Zn2SeTe (space group R3m), +3% uniaxial strain parallel to [0001]; HSE06@PBE; calculated lowest direct band-gap energy E_dir 1.218 eV [experiment: unstrained ZnSe0.5Te0.5 (alloy, F-43m): band gap = 2.3 eV]
beta-silicon nitride, initialized in the P63/m phase; AM05; V/N 11 A^3/atom [experiment: volume = 10.39 Å³/atom (150 K, diffraction)]
Ga4AlAs2Sb3 (space group R3m); PET-OMat-S (machine-learned potential); elastic stiffness c44 27.05 GPa; ν (Hill average) 0.246; Vickers hardness (empirical model) 4.555 GPa; longitudinal wave speed cL in a polycrystal 4.259 km/s; shear sound speed (polycrystalline) 2.472 km/s; Debye temperature from elastic constants 270.2 K
matlockite PbFCl; DFT (PBE); calculated bandgap energy 3.5 eV [experiment: band gap = 5.2 eV (single crystal, reflection spectroscopy)]